PBEsol+D3(BJ) run on BeSiCS, atomically thin sheet, bilayer, parallel stacking, S over S finished: calculated band gap = 0.00 eV
DFT (r2SCAN) run on B₄N₂AsP [R3m], 1:1 superlattice finished: calculated band gap = 0.00 eV
revPBE+D3(BJ) run on In₂PBr [Pmn2₁] finished: calculated band gap = 0.88 eV
PBE+D3(BJ) run on GaTe, sheet, two layers, parallel, Te over a hollow finished: calculated band gap = 0.87 eV
PBEsol0 run on ScInAlN3 [P3m1] finished: calculated band gap = 3.61 eV
HSE06@PBE run on GaInS₂, atomically thin sheet, bilayer, parallel stacking, S over S finished: calculated band gap = 2.41 eV
revPBE run on Al₂GaInO₆ [Pm], 2:2 superlattice finished: calculated band gap = 2.11 eV
DFT (r2SCAN) run on Ag2O [Fm-3m] finished: calculated band gap = 0.00 eV; vs measured: Ag2O (Pn-3m): band gap = 1.2 eV
PBE+SOC run on MoSe2, sheet, two layers, parallel, Se over Se finished: calculated band gap = 1.39 eV
PBE0 run on CdHgZnS3 [P3m1] finished: calculated band gap = 2.29 eV
LAK run on Zn₂SSe [P-4m2] finished: calculated band gap = 2.73 eV
LAK run on TiZrBa₂O₆ [Pmm2] finished: calculated band gap = 2.98 eV; vs measured: TiZrBa2O6 (alloy, Pm-3m): band gap = 3.3 eV (diffuse reflectance)